HISS predicts that MnFe2Co3 (P4/mmm) has a volume of 12 Å³ per atom.
HSE12 predicts that TiNH (F-43m) has a volume of 8 Å³ per atom.
DFT-r2SCAN predicts that Pd3Si2 (R-3m) has a volume of 14 Å³ per atom.
WC gives CaGa2O4 (Fd-3m) a volume of 12 Å³ per atom. Experiment gives CaGa2O4 (P21/c) a volume of 13.29 Å³/atom (diffraction).
AM05 gives Mg2ScPd3 (P4/mmm) (+3% uniaxial strain along [110]) a volume of 16 Å³ per atom.
revTPSS gives Nb2VRh (P4/mmm) (+3% biaxial strain in the (001) plane) a volume of 16 Å³ per atom.
rVV10 predicts that W2SeS2Te (P1) (remark: doubtful: it relaxed to a cell whose proportions differ from the given one's by over 8%) has a volume of 21 Å³ per atom.
DFT-PBEsol predicts that Al4AsP3 (P3m1) has a volume of 21 Å³ per atom.
DFT-r2SCAN gives ZnCdSn3O8 (Cm) a volume of 13 Å³ per atom.
AM05 predicts that Mo (+3% uniaxial strain along [001]) has a volume of 15 Å³ per atom. When unstrained Mo (Im-3m) is measured, the volume is 15.57 Å³/atom (diffraction).
MACE-MPA-0 (machine-learned potential) gives SrCaY2Au4Zn4 (C2/m) a volume of 23 Å³ per atom.
HSE12s gives Ca3MoO6 (R-3) a volume of 14 Å³ per atom.
PET-MAD-S 1.6 (machine-learned potential) gives Be3ZnSe4 (P-43m) (+0.5% biaxial strain in the (110) plane) a volume of 19 Å³ per atom.
Stillinger-Weber (force field) gives Cd2HgZnTe4 (Pm) a volume of 32 Å³ per atom.
DFT-r2SCAN gives Ga2Al3N5 (I4/mmm) (at 2 GPa) a volume of 9 Å³ per atom.
vdW-DF2 gives chalcopyrite CuInS2 (I-42d) a volume of 24 Å³ per atom. Measurements on it find a volume of 21.20 Å³/atom (diffraction).